| Crystal | Symmetry | System | Theory | Remark | Result | measured |
|---|---|---|---|---|---|---|
| CaZnO2 | R-3m | - | rigid-ion Morse (force field) | - | bulk modulus 142 GPa | - |
| MgZnO2 | I41/amd | +0.5% uniaxial strain along [100] | PBEsol+D3 | - | volume 9 Å³ per atom | - |
| Nb3AlC2N2 | Cm | - | PBE | - | density of states within about 0.2 eV of the Fermi level 0.386 states/eV per atom | - |
| ordered W0.5Mo0.5O3 | P4mm | - | PBE | - | energy of formation -2.0 eV per atom | - |
| Hf2TiCN2 | Imm2 | - | PET-OMat-S (machine-learned potential) | - | energy of formation -1.5 eV per atom | - |
| FeO | I-4m2 | - | LDA | - | lattice constant a 3.107 Å; lattice constant c 4.225 Å; density 5.850 g/cm³; mean distance to the nearest neighbour 1.879 Å; shortest distance from Fe to its first shell of neighbours 1.879 Å; longest distance from Fe to its first shell of neighbours 1.879 Å | FeO (wüstite, NaCl type, Fm-3m): density 5.7 g/cm³ (iron-deficient Fe1-xO) |
| MnFeP2 | Pmn2_1 | - | PBEsol | - | net moment 0.2 μB per atom | - |
| YScP2 | P4/mmm | - | PW91 | - | volume 21 Å³ per atom | - |
| Sb2S3 | R-3m | - | LDA | - | elastic constant C44 36.28 GPa; Poisson's ratio (Hill average) 0.231 | - |
| Cs2RbNi3F9 | P6_3/mmc | - | PBE+U | - | largest spin moment on one atom 1.830 μB | - |
| Cs2LiBiCl6 | P4/mmm | - | PBE | - | calculated band gap 0.9 eV | - |
| IrCu | Pm-3m | - | revTPSS | doubtful: it includes the strain energy of another functional's geometry | energy of formation 0.3 eV per atom | - |
| Sc2Hf5ZrN2 | Amm2 | -2.25% biaxial strain in the (100) plane | PBE | - | density of states within about 0.2 eV of the Fermi level 0.665 states/eV per atom; energy relative to the unstrained cell 16.16 meV/atom; mean in-plane stress, positive in tension -6.401 GPa | - |
| BiSbTe3 | R3m | uniaxial [11-20] strain of -0.75% | LDA | - | volume 32 Å³ per atom | - |
| Y2V17B3 | R-3m | - | PBE | - | lattice constant a 9.083 Å; lattice constant c 13.50 Å | - |
| ZrNbC2 | R-3m | - | PBEsol | - | density of states within about 0.2 eV of the Fermi level 0.314 states/eV per atom; mean Fermi velocity 6.334 10⁵ m/s; Drude plasma energy (mean over directions) 5.566 eV; Drude plasma energy (in the basal plane) 5.407 eV; Drude plasma energy (along c) 5.871 eV; resistivity times mean free path, ρλ (mean over directions) 10.81 10⁻¹⁶ Ω m² | - |
| ordered Ga0.5Al0.5P0.75As0.25 | R3m | - | HSEsol | - | calculated smallest direct gap 2.130 eV | - |
| GaSbPAs | R3m | cell parameters taken from GaAlPAs | PBEsol | - | density of states within about 0.2 eV of the Fermi level 0.484 states/eV per atom; mean Fermi velocity 7.853 10⁵ m/s | - |
| Sn2WSiO8 | R3m | at 2 GPa | r2SCAN | - | lattice constant a 5.759 Å; lattice constant c 32.28 Å; density 3.102 g/cm³; mean distance to the nearest neighbour 1.746 Å; shortest distance from Si to its first shell of neighbours 1.585 Å; longest distance from Si to its first shell of neighbours 1.620 Å | - |
| InGaZnO4 | R3m | +2.4% biaxial strain in the (0001) plane, other dimensions held | PET-OMat-S (machine-learned potential) | - | lowest optical phonon at the zone centre (negative if imaginary) 86.81 cm⁻¹ | - |
| PbCdTe2 | R-3m | - | TPSS | - | energy of formation -0.3 eV per atom | - |
| 2H-AlN | - | - | LDA | without LO-TO splitting | top optical phonon 730 cm⁻¹ | AlN (F-43m): highest zone-centre phonon 646 cm⁻¹ (film, infrared spectroscopic ellipsometry) |
| ordered Hf0.75Zr0.25O2 | I-42m | - | MACE-MPA-0 (machine-learned potential) | - | volume 11 Å³ per atom | - |
| ordered Ge0.875Si0.125 | Pmm2 | under biaxial strain of -3% in the (100) plane | PBEsol | - | longest distance from Si to its first shell of neighbours 2.404 Å; strain normal to the (100) plane 1.811 % | - |
| TiSiN2O | P21 | +4.5% biaxial strain in the (001) plane | HSE06 | - | calculated smallest direct gap 3.588 eV | - |
| ordered ZrTa0.5Nb0.5Si2 | P2/m | under biaxial strain of +2% in the (100) plane | optB88-vdW | - | density of states within about 0.2 eV of the Fermi level 0.579 states/eV per atom | - |
| ordered Ge0.75Si0.25O2 | C2/m | - | r2SCAN | - | lattice constant a 8.696 Å; lattice constant b 5.657 Å; lattice constant c 4.362 Å; density 5.788 g/cm³; mean distance to the nearest neighbour 1.823 Å; β of the conventional cell 90.18 ° | - |
| Co6TiSiGe5 | P6mm | +1.5% uniaxial strain along [0001] | PBEsol | - | lattice constant a 4.904 Å; lattice constant c 7.730 Å; density 8.175 g/cm³; mean distance to the nearest neighbour 2.426 Å; shortest distance from Si to its first shell of neighbours 2.525 Å; longest distance from Si to its first shell of neighbours 2.570 Å | - |
| GeSnO2 | Cmc21 | on the lattice of CdSnO2 | rVV10 | - | mean distance to the nearest neighbour 2.015 Å; mean distance from the Ge site to its 4 nearest neighbours 2.196 Å | - |
| ordered W0.6Mo0.4Si2 | C2/m | - | PET-OMAD-S (machine-learned potential) | without LO-TO splitting | top optical phonon 427 cm⁻¹ | - |
| PtNi3Ge2Si2 | Pm | uniaxial [001] strain of +2% | PBE | - | calculated band gap 0.0 eV | - |
| LaCuOS | P4/nmm | - | PBEsol | - | lowest optical phonon at the zone centre (negative if imaginary) 69.64 cm⁻¹; mean electronic relative permittivity 7.700; long-wavelength refractive index (mean over directions) 2.775 | - |